TiCu [R-3m] | PET-OMAD-S (machine-learned potential) | bulk modulus: 115 GPa
Co3GeRuSi3 [R3] | PET-OMat-S (machine-learned potential) | volume: 11.9 Å³ per atom
AlGa2N3 [P3m1], +0.5% (0001) biaxial strain | PBE | volume: 11.5 Å³ per atom
bcc elemental sodium | SevenNet-0 (machine-learned potential) | shear modulus (Hill average): 2.20 GPa | Young's modulus (Hill average): 5.97 GPa | elastic constant C11: 7.78 GPa | elastic constant C12: 6.43 GPa | elastic constant C44: 4.58 GPa | Poisson's ratio (Hill average): 0.355; vs measured: shear modulus 1.7 GPa (295 K, acoustic), Young's modulus 6.8 GPa (bcc, 298 K), C11 7 GPa (bcc, single crystal, 298 K), C12 6.1 GPa (single crystal, 300 K), C44 4.2 GPa (cubic, single crystal, 298 K, adiabatic), Poisson's ratio 0.32 (polycrystal)